## Pd2Pt4Ge3 in Amm2
DFT (r2SCAN) results
density of states within about 0.4 eV of the Fermi energy: 0.213 states/eV per atom

## K6NbSbSe8 in R3
DFT (r2SCAN) results
CBM effective mass: 0.62 m₀

## TiPtPd2Si4 in Pm
DFT-LDA results
density of states within about 0.4 eV of the Fermi energy: 0.362 states/eV per atom

## (010)-oriented NbW3 surface in Cmmm, thickness t = 9.0 Å
PET-MAD-S 1.6 (machine-learned potential) results
surface energy per unit area: 3.2 J m-2

## WMo in Cmmm, (100) surface, 9.4 Å film
DFT (PBE) results
density of states within about 0.2 eV of the Fermi energy: 0.976 states/eV per atom

## α-MoSi2 in I4/mmm
PET-MAD-S 1.6 (machine-learned potential) results
average volume per atom: 13 Å³/atom
observed: volume = 13.42 Å³/atom (diffraction)

## Na3AsS4 in P-421c, (001) surface, 14.4 Å film
HSE06@PBE results
calculated E_gap: 2.8 eV

## ordered AlP0.5As0.5 in R3m, neutral P-on-As antisite defect, 64-atom cell, chemical potentials of the pure elements
PBEsol+D3(BJ) results
energy of formation: -0.3 eV